When rhombohedral antimony is calculated with r²SCAN, the volume is 31 Å³/atom. Experimentally, Sb (R-3m) has a volume of 29.99 Å³/atom (78 K, diffraction). When ordered Hf₀.₅Zr₀.₅NbO₄ in #25 (ε_biax = +2.25% in the (001) plane) is calculated with AM05, the calculated band gap is 0.0 eV. We ran vdW-DF-cx on HfZrO4 in I41/a and found that its energy of formation is -3.7 eV/atom. When GeSi₆C₇ in #160 is calculated with PBEsol, the calculated smallest direct gap is 2.988 eV. When Ge2SSe in R-3m is calculated with PBE, the density is 4.981 g/cm³, the mean distance to the nearest neighbour is 2.756 Å, the lattice constant a is 3.925 Å, the lattice constant c is 19.21 Å and the mean distance from the Ge site to its 6 nearest neighbours is 2.775 Å. When NaTiO₂ in #166 (lattice fixed to that of NaScO₂) is calculated with PBEsol, the mean distance to the nearest neighbour is 2.193 Å and the mean distance from the Ti site to its 6 nearest neighbours is 2.107 Å. We ran MACE-MPA-0 (machine-learned potential) on ordered In₀.₆Ga₀.₄Sb in #160 (remark: without LO-TO splitting) and found that its top optical phonon is 194 cm-1. When an ultrathin sheet of ScInSb₂Te₆ is calculated with PBEsol (remark: doubtful), the electron affinity is 4.8 eV. We ran PBE on Mn₂Ir₅AlB₂ in #127 and found that its net moment is 0.0 μB/atom. When zinc(II) selenide is calculated with PBE+D3(BJ), the bulk modulus is 64 GPa. As measured, it has a bulk modulus of 62 GPa (zincblende, ultrasonic). When MnAuAl₄ in #97 is calculated with r²SCAN, the density of states within about 0.2 eV of the Fermi level is 0.337 states/eV per atom, the spin polarisation near the Fermi level is 8.34 % and the largest spin moment on one atom is 2.791 μB. We ran PBE on GaAlN2 in P3m1 (P3m1 order with 50% unlike pairs) and found that its energy relative to the P3m1 order with 33% unlike pairs is 0.752 meV/atom.